DFT results

Formula  Symmetry  System  Theory  Remark  Calculated bandgap [eV]  lab value
Fe5Al3  Im-3m  +1% isotropic strain within the (001) plane  HSEsol  -  0.00  -
fcc Ni  -  uniaxial strain ε = -0.75% along [111]  BLYP  -  0.00  unstrained Ni (Fm-3m): band gap 0 eV (a metal, no gap)
Cd3MgO4  Cmmm  -  v2-sregTM  doubtful: the gap is so narrow that the bands may be crossed or inverted  0.12  -
LiInSi  F-43m  -  DFT-HSE06  -  0.52  -